Cd4OS3 in Pmn21 | LAK | calculated band gap 1.42 eV
selenium (Se) in C2221 | r2SCAN+D3(BJ) (remark: doubtful: it relaxed to a cell whose proportions differ from the given one's by over 8%) | volume 28.9 Å³/atom; vs observed: Se (P21/c): volume = 30.13 Å³/atom (diffraction)
cadmium germanium phosphide chalcopyrite, +0.8% biaxial strain in the (110) plane | PET-OMAD-S (machine-learned potential) | energy relative to the unstrained cell 1.206 meV/atom | mean in-plane stress, positive in tension 1.066 GPa
Co3Nb2NiSi4 in P-4m2 | PET-OMat-S (machine-learned potential) (remark: without LO-TO splitting) | top optical phonon 528 cm-1
O12PbSnSr8 in R-3, +2% uniaxial strain along [11-20], other dimensions held | PET-MAD-S 1.6+D3(BJ) (machine-learned potential) | energy relative to the unstrained cell 2.610 meV/atom | uniaxial stress, positive in tension 2.648 GPa
PdIn2 in I4/mcm | LDA (remark: doubtful) | density of states within about 0.2 eV of the Fermi level 0.379 states/eV per atom
Bi2CaO6Ti in R3, at 4 GPa | AM05 | mean electron mass 1.35 m_e
PSb2Te3 in Cm | PBEsol+D3(BJ) | calculated band gap 0.00 eV